DFT results

Compound, Space group, System, lab value, Method, Remark, Result
diamond cubic silicon, No. 227, -, -, r2SCAN meta-GGA, doubtful: it includes the strain energy of another functional's geometry, total-energy difference E − E_I-43m -108.2 meV/atom
Ta2NbAl6, No. 21, -, -, optB88-vdW, -, computed E_g 0.00 eV
BaCaZr2O6, No. 123, -, -, r2SCAN meta-GGA, doubtful: it includes the strain energy of another functional's geometry, E_f -3.52 eV per atom
Ga2TeSe, R3m, -1% biaxial strain in the (0001) plane, "GaTe0.5Se0.5 (alloy, monoclinic, C2/m): band gap = 1.8 eV (nanostructure, photoluminescence)", HSE06@PBE, -, computed direct band gap 0.891 eV
CsKI2, No. 166, at a pressure of 2 GPa, -, PET-OMAD-S (machine-learned potential), -, stiffness matrix element C44 15.70 GPa; ν_VRH 0.369; longitudinal sound speed in the polycrystalline material 2.586 km/s; aggregate shear-wave velocity V_S 1.179 km/s; elastic-constant Debye temperature T_D 113.3 K
YAl2N3, P-3m1, -, -, PET-MAD-S 1.6 (machine-learned potential), -, stiffness matrix element C44 138.1 GPa; ν_VRH 0.232; longitudinal sound speed in the polycrystalline material 8.850 km/s; aggregate shear-wave velocity V_S 5.230 km/s; elastic-constant Debye temperature T_D 792.5 K
TaNb3N4, No. 25, +3% [010] uniaxial strain, -, CHGNet 0.3.0+D3(BJ) (machine-learned potential), -, "energy relative to the unstrained structure 8.067 meV/atom; σ (uniaxial, tension positive) 8.376 GPa"
In6TeSe2S3, No. 8, -, -, r2SCAN+D3(BJ), -, CBM effective mass 0.13 m_0
Mg4Tm2ErNi4, No. 71, -, -, DFT (PBE), -, unit-cell edge length a 4.460 angstrom; lattice parameter b 6.555 angstrom; cell length c 14.28 angstrom
Zr3GeO8, Pmmm, "+3% uniaxial strain along [010], other dimensions held", -, DFT (PBE), -, computed E_g 1.05 eV
ZrSi2O6, No. 5, -, -, DFT (PBE), -, CBM effective mass 0.74 m_0
ZrNb2WN4, Cm, -, -, MACE-MPA-0 (machine-learned potential), -, softest optical mode frequency at q = 0 (negative if unstable) 84.08 1/cm
Si2GeSn, R3m, -, -, HSE06 hybrid DFT, -, computed direct band gap 0.497 eV
ferroelectric LN, No. 161, -, -, MACE-MPA-0 (machine-learned potential), -, total-energy difference E − E_R-3c -33.90 meV/atom
phenacite-type germanium(IV) nitride, -, "(0001) biaxial strain, ε = +1.2%", -, DFT (PBEsol), -, average volume per atom 12.8 Å³ per atom
SnGeSeTe, No. 25, "(001) biaxial strain, ε = +0.75%", -, DFT-LDA, without LO-TO splitting, highest optical phonon frequency at Γ 161 1/cm
Sn6GeSi3, No. 8, -, -, r2SCAN meta-GGA, -, E_f 0.12 eV per atom
PtCu3Al4, No. 123, "(001) biaxial strain, ε = +3%", -, LAK, -, density of electronic states g(E) within roughly 0.2 eV on either side of the Fermi level 0.262 states/eV per atom
thallium gallium diselenide, No. 23, +2% [010] uniaxial strain, -, PET-OMat-S (machine-learned potential), -, "energy relative to the unstrained structure 0.956 meV/atom; σ (uniaxial, tension positive) 0.538 GPa"
Mo10Ge3Si3, No. 42, -2.4% [100] uniaxial strain, -, DFT (PBE), -, first-shell Ge bond distance (max.) 2.798 angstrom; avg. transverse strain ε_T 0.598 %
MoReS2Se2, P3m1, -, -, PBE+D3(BJ), -, density of electronic states g(E) within roughly 0.4 eV on either side of the Fermi level 0.455 states/eV per atom; spin polarization ratio near the Fermi energy 7.93 %; largest atomic spin magnetic moment 0.348 μ_B
SbB3N2P2, No. 6, at a pressure of 20 GPa, -, DFT (PBEsol), -, density of electronic states g(E) within roughly 0.2 eV on either side of the Fermi level 0.191 states/eV per atom
AuCu2, No. 227, keeping the MgCu2 lattice, -, PET-OMat-S (machine-learned potential), without LO-TO splitting, highest optical phonon frequency at Γ 300 1/cm
Au3AgCuIn, No. 187, at a pressure of 2.5 GPa, -, DFT (PBE), -, average volume per atom 17.5 Å³ per atom